First-principles data

| compound | symmetry | case | experimental value | functional | remark | result |
|---|---|---|---|---|---|---|
| Ru4Ge3Si | R3 | +2% biaxial strain in the (0001) plane, other dimensions held | - | HSE06@PBE | doubtful: the step to a band edge, which was taken from another method's bands, may not hold here | calculated band gap 0.22 eV |
| Sr₂SnZrO₆ | Pmm2 | - | - | DFT-PBEsol | - | longest Sn bond length in the first coordination shell 2.069 angstrom |
| MnP-type NiSi | Pnma | - | - | WC | - | density of electronic states g(E) within roughly 0.4 eV on either side of the Fermi level 0.275 states/eV per atom |
| In2Ga2AlAs5 | R3m | +2% biaxial strain in the (0001) plane | - | DFT-PBEsol | - | out-of-plane strain ε_⊥ for the (0001) orientation -1.052 % |
| Ba₂GaPO₆ | Pmm2 | with the lattice vectors of Ba₂GaVO₆ | - | DFT-PBE | - | average distance from each atom to its closest neighbor 1.964 angstrom; average of the 5 shortest interatomic distances from the P site 1.734 angstrom |
| Mo6CuPt | Pm-3 | - | - | MACE-MPA-0 (machine-learned potential) | - | formation energy per atom 0.01 eV per atom |
| Mo₃ReS₈ | Imm2 | - | - | DFT (LDA) | - | density of electronic states g(E) within roughly 0.4 eV on either side of the Fermi level 0.236 states/eV per atom |
| K₂PbBr₆ | P4/mnc | - | - | DFT-PBE | - | m_h* (harmonic average over directions) 1.434 m_e |
| TiMoN₂ | P-6m2 | - | - | optB88-vdW | - | formation energy per atom -1.32 eV per atom |
| Sr₃Ru₂S₇ | C2/m | at p = 1 GPa | - | DFT-PBE | - | density of electronic states g(E) within roughly 0.4 eV on either side of the Fermi level 0.520 states/eV per atom |
| InGaO2 | R3m | - | - | rev-vdW-DF2 | - | lattice parameter a 3.210 angstrom; lattice parameter c 21.89 angstrom; D_calc 5.522 g cm⁻³; average distance from each atom to its closest neighbor 1.984 angstrom; minimum pair distance r_min around Ga sites 1.833 angstrom |
| Ba | Im-3m | - | - | WC | - | density of electronic states g(E) within roughly 0.2 eV on either side of the Fermi level 1.284 states/eV per atom |
| Al₂TeSe | P6₃mc | - | - | HSE06@PBE | - | calculated band gap 1.55 eV |
| luzonite AlGa3As4 | P-43m | - | - | DFT-PBEsol | - | lowest zone-centre optic mode frequency (negative when imaginary) 70.11 1/cm |
| BaSc2TiO6 | R32 | - | - | DFT-r2SCAN | - | formation energy per atom -3.32 eV per atom |
| CrCl₃ | - | two-dimensional (2D) nanosheet | - | LDA+U | - | valence band maximum below the vacuum level 7.71 eV |
| BeSiCSe | - | two-dimensional (2D) nanosheet, with the lattice vectors of BeSiCTe | - | DFT-PBE | doubtful | valence band maximum below the vacuum level 5.34 eV |
| ReSeTe | - | two-dimensional (2D) nanosheet | - | DFT-PBE | doubtful | workfunction 3.48 eV |
| CoBr2 | P-3m1 | - | a = 3.7, c = 6.13 Å (CdI2 type (C6)), density = 4.9 g/cm³ | rev-vdW-DF2 | - | lattice parameter a 3.679 angstrom; lattice parameter c 6.042 angstrom; D_calc 5.128 g cm⁻³; average distance from each atom to its closest neighbor 2.564 angstrom |
| defect chalcopyrite CdIn2Se4 | I-4 | - | - | DFT-PBE | - | formation energy per atom -0.60 eV per atom |
| Ga₂InAlSb₄ | P3m1 | - | - | MACE-MPA-0 (machine-learned potential) | - | G_VRH 23.26 GPa; polycrystalline Young's modulus (Hill) 59.86 GPa; C11 79.02 GPa; C12 35.17 GPa; C13 25.54 GPa; C33 91.09 GPa |
| ZnO | P4/nmm | - | ZnO (P63mc): band gap = 3.44 eV (0 K, direct) | PBE+D3(BJ) | - | calculated band gap 0.00 eV |
| β-Si₃N₄ | - | applied [0001]–[11-20] shear of +4.5% | unstrained Si3N4 (Fd-3m): band gap = 5.05 eV | HSE06@PBE | - | calculated smallest direct gap 5.969 eV |
| Ti₃CoPd₂Ge₃ | Amm2 | ε_[001] = +2%, uniaxial | - | optB88-vdW | - | density of electronic states g(E) within roughly 0.2 eV on either side of the Fermi level 0.760 states/eV per atom; energy relative to the unstrained structure 1.930 meV atom⁻¹; σ_uniaxial (tensile > 0) 2.188 GPa |